ScCuS₂ [P3m1]; LDA; calculated Eg: 0.7 eV; vs observed: band gap = 2.05 eV (powder, diffuse reflection spectroscopy)